First-principles data

Calculations on VZr2CN2 (I4mm, tetragonal) with DFT-PBEsol (remark: doubtful) yield a basal-plane ρλ of 7.313 10⁻¹⁶ Ω m², a c-axis resistivity scaling figure of merit (ρ_0λ) of 19.14 10⁻¹⁶ Ω m², a Poisson's ratio (Voigt–Reuss–Hill average) of 0.248, a polycrystalline P-wave velocity of 8.333 km s⁻¹, a polycrystalline transverse sound velocity of 4.825 km s⁻¹ and a θ_D from elastic constants of 714.2 K. Measurements on unstrained Ca (fcc, Fm-3m) find a resistivity of 3.43 μΩ cm (273 K). With DFT-r2SCAN, we obtain for fcc Ca (Fm-3m, cubic) (biaxial ε_∥ = +2%, (111) plane) an intrinsic resistivity at 300 K of 5.5 μΩ·cm. Calculations on HgNa2O2 (I4/mmm, tetragonal) (biaxial ε_∥ = -1.5%, (001) plane) with DFT-PBEsol yield a polycrystalline transverse sound velocity of 2.015 km s⁻¹ and a θ_D from elastic constants of 271.3 K. Calculations on IrAl2 (P4/mmm) with DFT-r2SCAN yield an intrinsic resistivity at 300 K of 8.0 μΩ·cm. Calculations on Bi2Ca3 (P-3m1, trigonal) with PET-OMAD-S (machine-learned potential) (remark: without LO-TO splitting) yield an ω_max(Γ) of 171 cm-1. Calculations on ordered AlSb0.25P0.75 (P-43m, cubic) with DFT-PBEsol yield a compression modulus of 76 GPa. With DFT-PBEsol, we obtain for WMo3N4 (P-6m2) a compression modulus of 384 GPa. When ScN (Fm-3m) is measured, the band gap is 0.9 eV. With DFT-PBEsol, we obtain for h-ScN (P63/mmc, hexagonal) a computed VBM–CBM gap of 0.33 eV. With DFT-PBEsol, we obtain for Pt3Ni2 (P-3m1) (remark: doubtful: the cell is unstable against strain in DFT) an elastic modulus C11 of 266.5 GPa, an elastic modulus C12 of 278.9 GPa, an elastic modulus C13 of 149.1 GPa, an elastic modulus C33 of 397.2 GPa and an elastic modulus C44 of 30.75 GPa. Calculations on TiSiC2 (R3m) (-1% uniaxial strain along [1-100]) with PET-OMat-S (machine-learned potential) yield a volume per atom of 11.9 A^3/atom. Calculations on ordered Ge0.75Si0.25 (P-4m2, tetragonal) (biaxial ε_∥ = -1.5%, (001) plane) with MACE-MPA-0 (machine-learned potential) yield a strain energy of 3.792 meV/atom and a mean in-plane stress σ_∥ (positive = tensile) of -1.821 GPa. Calculations on AgMo3 (Pm-3m, cubic) with DFT-PBE yield a lowest zone-centre optic mode frequency (negative when imaginary) of 148.0 cm-1. With DFT-PBEsol, we obtain for cubic Ca3PCl3 (biaxial ε_∥ = -1.5%, (001) plane) a lowest zone-centre optic mode frequency (negative when imaginary) of 60.76 cm-1, a direction-averaged lattice contribution to the thermal conductivity at 300 K of 3.766 W/(m·K), a phonon thermal conductivity perpendicular to the c-axis at 300 K of 3.910 W/(m·K), a c-axis κ_lat at 300 K of 3.478 W/(m·K) and an isotropic average of the lattice thermal conductivity tensor at 300 K in the absence of isotopic disorder of 3.834 W/(m·K). Calculations on AlBN2 (P-4m2, tetragonal) (strained +3% in shear between [001] and [100]) with DFT-PBEsol yield an effective mass of electrons of 0.41 m_0. With DFT-PBEsol, we obtain for TaCu3S4 (I-42m, tetragonal) (remark: doubtful) a hole effective mass (harmonic mean over directions) of 1.924 m_0. Calculations on ScCu2 (I4/mmm) with DFT-PBE yield a volume per atom of 15.3 A^3/atom. With PET-OMAD-S (machine-learned potential), we obtain for chalcopyrite TlCuSe2 a compression modulus of 55 GPa. Calculations on GaBP2 (P3m1) with WC (remark: doubtful: the gap is so narrow that the bands may be inverted) yield a hole effective mass (harmonic mean over directions) of 0.319 m_0. With HSE06@PBE, we obtain for HgK4P2 (R-3m, rhombohedral) a computed VBM–CBM gap of 1.65 eV. With PET-OMat-S (machine-learned potential), we obtain for InMg3C (Pm-3m, cubic) a shear modulus (VRH average) of 35.74 GPa, a polycrystalline Young's modulus (Hill) of 89.86 GPa, an elastic modulus C11 of 106.8 GPa, an elastic modulus C12 of 39.08 GPa, an elastic modulus C44 of 37.04 GPa and a Poisson's ratio (Voigt–Reuss–Hill average) of 0.257. Calculations on antiperovskite Sr3NSb (biaxial ε_∥ = +1.6%, (111) plane) with PET-OMAD-S+D3(BJ) (machine-learned potential) yield a volume per atom of 26.4 A^3/atom. Calculations on Ag3CuI4 (P-43m, cubic) with GFN1-xTB (tight binding) yield an effective mass of electrons of 0.30 m_0. Calculations on MgNaAs (P4/nmm, tetragonal) (biaxial ε_∥ = +2%, (001) plane) with HSE06@PBE yield a computed direct band gap of 1.671 eV. Measurements on SnNaAs (P63mc) find a smallest direct gap of 0.76 eV (powder, diffuse reflectance). Calculations on SnNaAs (P63mc, hexagonal) with HSE06@PBE yield a computed direct band gap of 1.057 eV.